Q: What does r2SCAN+rVV10 give for L12 FeNi3 (Pm-3m)?
A: The magnetic moment is 1.32 μB/atom.
When FeNi3 (Pm-3m) is measured, the saturation moment per atom is 1.183 μB (magnetic induction).